Calculated properties

optB88-vdW gives demicheleite-(Cl) (bismuth sulfide chloride) a magnetic moment of 0.0 μB/atom. HSE06 gives GaAlSb$_2$ (P$\bar{4}$m2) an electronic permittivity of 11.80, a lowest optical vibration at Γ of 66 cm⁻¹ and a highest vibration at Γ, with the longitudinal shift of 341 cm⁻¹. r2SCAN predicts that BaSmMn$_2$O$_6$ (Imm2) (remark: 4f moments left out) has a magnetic moment of 0.7 μB/atom. r2SCAN+rVV10 predicts that antimony tribromide (R$\bar{3}$c) has a formation energy of -0.6 eV/atom. When SbBr3 (phase not stated) is measured, the formation enthalpy is -59.9 kcal/mol, or -0.649 eV/atom (298 K). r2SCAN predicts that CaMg$_2$Pd$_2$ (I4/mmm) has a resistivity at 300 K of 6 μΩ cm. r2SCAN gives Nb3SbS6 (P63/mcm) a magnetic moment of 0.0 μB/atom. an independent-particle absorption spectrum (r2SCAN, shifted to HSE06's gap) predicts that Zn$_2$Mo$_3$O$_8$ (P6$_3$mc) has a birefringence at 589 nm of 0.635, a refractive index at 589 nm of 2.77 and a theoretical height of the onset of absorption above the band gap of 0.01 eV. r2SCAN predicts that LuYCo4 (F-43m) has a largest atomic moment of 1.47 μB, a magnetisation of 0.53 T, a size of the spin polarisation at Fermi level of 70 % and a lead of parallel spins over the best other order of 50 meV per magnetic atom. r2SCAN predicts that Li$_3$YSb$_2$ (P$\bar{3}$m1) has a volume of 21 Å³/atom. optB86b-vdW gives GeBr2 (Pbcn) a formation energy of -0.6 eV/atom. r2SCAN+rVV10 gives AgBiHgI$_6$ (R3) a density of 6.36 g/cm³, an energy above competing phases of 13 meV/atom and a cohesive energy of 2.07 eV/atom. r2SCAN gives AuPbSb (P6$_3$mc) a plasma energy in r2SCAN of 3.46 eV, a resistivity at 300 K of a square wire 8 nm wide in r2SCAN of 95.5 μΩ cm, a phonon-limited resistivity at 77 K by Ziman's formula in r2SCAN of 14.82 μΩ cm, a rise of the phonon-limited resistivity with temperature at 300 K in r2SCAN of 0.34 % per K, a Drude lifetime of the electrons at 300 K in r2SCAN of 6.5 fs and a ratio of the highest to the lowest resistivity by direction in r2SCAN of 1.29. r2SCAN+rVV10 predicts that L-antimony(III) oxyfluoride has a density of 5.50 g/cm³, an energy above competing phases of -10 meV/atom and a cohesive energy of 4.12 eV/atom. r2SCAN+rVV10 gives Cs$_4$ZnGe$_3$Cl$_{12}$ (Cm) a density of 3.43 g/cm³ and a cohesive energy of 3.29 eV/atom. r2SCAN gives brannerite-type ZnV2O6 (C2/m) a density of 4.36 g/cm³, an energy above competing phases of 4 meV/atom and a cohesive energy of 5.43 eV/atom. Experimentally, ZnV2O6 (C2) has a density of 4350 kg/m³. rev-vdW-DF2 gives Bi$_2$S$_2$IBr (Pmc2$_1$) a magnetic moment of 0.0 μB/atom. r2SCAN gives NaTcP$_2$ (P6$_3$/mmc) a density of 4.48 g/cm³, an energy above competing phases of 21 meV/atom and a cohesive energy of 4.08 eV/atom. r2SCAN gives LaAgGeS$_4$ (Ama2) a magnetic moment of 0.0 μB/atom. an independent-particle absorption spectrum (r2SCAN, shifted to HSE06's gap) predicts that gamma-germanium(IV) nitride (Fd$\bar{3}$m) has a birefringence at 589 nm of 0.000, a refractive index at 589 nm of 2.47 and a theoretical height of the onset of absorption above the band gap of 0.51 eV. Measurements on it find a refractive index of 2.4 (Brillouin scattering combined with laser ultrasonics). r2SCAN, for the best-conducting or the mean polarisation predicts that Ti3SiC2 (P63/mmc) (remark: above a zero of ε1 at 0.80 eV that is too damped to count) has an energy of the lowest plasmon for the best-conducting or the mean polarisation of 18.20 eV. r2SCAN predicts that K$_2$Zn$_3$O$_4$ (C2/c) has a share of the lattice thermal conductivity that is tunnelling between modes in r2SCAN at 300 K of 14 %, a mean width of the phonons, as a share of their frequency, in r2SCAN at 300 K of 2.7 %, a lattice thermal conductivity in its best direction at 300 K by the Boltzmann equation in r2SCAN of 3.55 W/(m K), a free path beyond which half of the heat is carried at 300 K by the Boltzmann equation in r2SCAN of 14.8 nm, a mean lattice thermal conductivity with one isotope of each element at 300 K by the Boltzmann equation in r2SCAN of 2.68 W/(m K) and a share of the heat-carrying phonons' scattering that is by four-phonon collisions at 300 K by the Boltzmann equation in r2SCAN of 9 %. r2SCAN predicts that the hafnium molybdenum rhodium germanide HfMoRh2Ge2 (P2_1/m) has a formation energy of -0.6 eV/atom. r2SCAN+rVV10 predicts that BPH$_4$ (Amm2) has a formation energy of -0.2 eV/atom. r2SCAN predicts that CrN (P63/mmc) has a magnetic moment of 0.0 μB/atom. at 0 K, r2SCAN+rVV10 predicts that ferroelectric LN has a largest clamped Pockels coefficient r of 26.48 pm/V, a clamped n³r in the best direction of 282.3 pm/V and a largest clamped n³r over the permittivity along the field of 11.07 pm/V. r2SCAN predicts that PbFCl-type zirconium oxysulfide has a static dielectric constant of 22. HSE06 predicts that CsZnBO$_3$ (P2$_1$3) has a formation energy of -2.0 eV/atom. r2SCAN+rVV10 gives Sc$_2$CI$_2$ (P$\bar{3}$m1) an electron effective mass of 0.61 m_e. r2SCAN gives Cs$_2$NaGaF$_6$ (Fm$\bar{3}$m) a density of 4.81 g/cm³, an energy above competing phases of 7 meV/atom and a cohesive energy of 4.12 eV/atom. an optimally tuned hybrid (PBE-based, with a spin-orbit correction) predicts that CuInSi$_2$As$_4$ (I$\bar{4}$) has a theoretical excess of the least direct gap over the band gap, by the optimally tuned hybrid of 0.05 eV. r2SCAN+U predicts that CaUF6 (Amm2) has a formation energy of -4.0 eV/atom. r2SCAN+rVV10 predicts that alpha-germanium monosulfide has an electron effective mass of 0.34 m_e.